Simulation summary

Formula & Symmetry & System & Theory & Remark & Result & experimental value \\
\hline
hcp Al & P63/mmc & - & SevenNet-0 (machine-learned potential) & without LO-TO splitting & maximum zone-center phonon frequency (no LO-TO splitting) 230 1/cm & - \\
ordered In$_{0.75}$Ga$_{0.25}$P$_{0.25}$Sb$_{0.75}$ & Pmm2, #25 & (001) biaxial strain, ε = +1.5% & PBEsol & without LO-TO splitting & maximum zone-center phonon frequency (no LO-TO splitting) 269 1/cm & - \\
hexagonal Fe$_{3}$Sn & - & (0001) biaxial strain, ε = +0.5% & PBE & - & cell volume per atom 14.0 Å³/atom & unstrained Fe3Sn (P63/mmc): volume 13.98 Å³/atom (diffraction) \\
Cu2InGaO4 & P-3m1 & - & RPBE & - & cell volume per atom 13.4 Å³/atom & - \\